Calculated properties

## Cs3As (P63cm)
r²SCAN+D4 results
a-axis length: 10.797 Å
c: 11.210 Å
lab value: a = 10.783, c = 11.147 Å (293 K, diffraction)

## cubic ZrN
OFR2 results
a-axis length: 4.574 Å
lab value: a = 4.577 Å (fcc)

## alpha-Li3N
DFT-HSE06 results
a-axis length: 3.596 Å
c: 3.844 Å
lab value: a = 3.66, c = 3.88 Å (C32 type (approximately))

## Fe2BaSe3 (Pnma)
vdW-DF2 results
a-axis length: 12.540 Å
length of lattice vector b: 5.508 Å
c: 9.629 Å
lab value: a = 12, b = 5.471, c = 9.216 Å (300 K, diffraction, on the paper's own axes)

## orthorhombic K3SbS4
r²SCAN0 results
a-axis length: 10.705 Å
length of lattice vector b: 11.367 Å
c: 7.704 Å
lab value: a = 10.712, b = 11.289, c = 7.705 Å (diffraction, on the paper's own axes)

## rock-salt RbF (Fm-3m)
BEEF-vdW results
a-axis length: 5.830 Å
lab value: a = 5.64 Å (298 K)

## Mo2FeRbO8 (P-3m1)
BEEF-vdW results
a-axis length: 5.774 Å
c: 7.863 Å
lab value: a = 5.69, c = 7.48 Å

## AlB2-type VB2 (P6/mmm)
DFT-PBEsol results
a-axis length: 2.981 Å
c: 2.986 Å
lab value: a = 2.99, c = 3.054 Å (polycrystal, X-ray diffraction)

## η-Ni2Ti4O
r²SCANh results
a-axis length: 11.266 Å
lab value: a = 11.328 Å (diffraction)

## Pb4V2O21Se6 (Fdd2)
revPBE+D3 results
remark: D3 may have made this false
a-axis length: 12.517 Å
length of lattice vector b: 25.321 Å
c: 13.129 Å
lab value: a = 12.215, b = 25.029, c = 13.015 Å (296 K, diffraction, on the paper's own axes)

## AuI (P42/ncm)
revTPSS results
a-axis length: 4.212 Å
c: 15.018 Å
lab value: a = 4.35 Å (AuI type, tetragonal)

## Nb2SnC MAX phase (P63/mmc)
optB88-vdW results
a-axis length: 3.282 Å
c: 13.792 Å
lab value: a = 3.239, c = 13.87 Å (211 MAX phase, hexagonal, powder, 300 K, synchrotron XRD)